Computed values

Task: estimate the r2SCAN+rVV10 result for Nb₃RuCN₂ [Immm].
Answer: V/N 11.6 Å^3/atom

Q: What does r2SCAN give for Ba₂LaNbO₆ [I4/m]?
A: The V/N is 16.2 Å^3/atom.
In the lab, Ba2LaNbO6 (C2/m) shows a volume of 16.10 Å³/atom (diffraction).

Task: estimate the HSE06 result for HfZrV2Ge2 [I4mm].
Answer: V/N 16.5 Å^3/atom

Q: What does N12 give for Be₄Se₃O [P-43m] (uniaxially strained by -1% along [110])?
A: The V/N is 13.5 Å^3/atom.

Q: What does vdW-DF3-opt2 give for Cd₂Sn₂S₃Te [Amm2]?
A: The V/N is 24.3 Å^3/atom.

Q: What does PBEsol give for YInSe₂ [R3m]?
A: The V/N is 27.4 Å^3/atom.

Task: estimate the r2SCAN result for Zr₂AlIn [I4/mmm].
Answer: V/N 20.6 Å^3/atom

Q: What does Stillinger-Weber (force field) give for Zn₆S₃Se₂Te [P3m1] (biaxial ε∥ = +0.75%, (0001) plane)?
A: The V/N is 22.7 Å^3/atom.

Q: What does PBEsol give for Sn₂GeSi [R3m] (biaxial ε∥ = +1.5%, (0001) plane)?
A: The V/N is 28.3 Å^3/atom.

Task: estimate the PBEsol result for GaAl₄P₄Bi [R3m].
Answer: V/N 22.2 Å^3/atom

Task: estimate the PBEsol result for HgRhF6 [R-3].
Answer: V/N 14.0 Å^3/atom

Task: estimate the optPBE-vdW result for AgZn₂GaTe₄ [I-42m].
Answer: V/N 31.0 Å^3/atom

Task: estimate the HSE06 result for TiNbO4 [I-4m2].
Answer: V/N 12.4 Å^3/atom

Task: estimate the PBEsol+D3 result for RbMgP [P4/nmm].
Answer: V/N 25.4 Å^3/atom

Task: estimate the PBEsol result for MnPtCu₂ [I4/mmm] (uniaxially strained by +4.5% along [110]).
Answer: V/N 13.0 Å^3/atom

Q: What does SG4 give for zinc-blende aluminum arsenide (biaxial ε∥ = +0.75%, (001) plane)?
A: The V/N is 22.9 Å^3/atom.
Experimentally, unstrained AlAs (F-43m) has a volume of 22.67 Å³/atom (diffraction).

Task: estimate the optPBE-vdW result for V2NbRu [P4/mmm].
Answer: V/N 14.6 Å^3/atom

Q: What does PBEsol give for PdPt7Si4 [I-42m]?
A: The V/N is 15.3 Å^3/atom.

Task: estimate the LDA result for Mg2HgO3 [R-3m].
Answer: V/N 11.6 Å^3/atom

Task: estimate the SCAN+rVV10 result for AgGa₃As₂Te₂ [P-4m2].
Answer: V/N 26.0 Å^3/atom

Q: What does LDA give for Mg₅ZnO₆ [P-6m2]?
A: The V/N is 10.9 Å^3/atom.

Q: What does PET-MAD-S 1.6+D3(BJ) (machine-learned potential) give for Na₃BiS₄ [I-43m]?
A: The V/N is 22.6 Å^3/atom.

Task: estimate the PBEsol result for Ca4Zn3CdSi4 [Imm2].
Answer: V/N 21.0 Å^3/atom

Task: estimate the r2SCAN result for TiRh₂Zn [Fm-3m].
Answer: V/N 13.8 Å^3/atom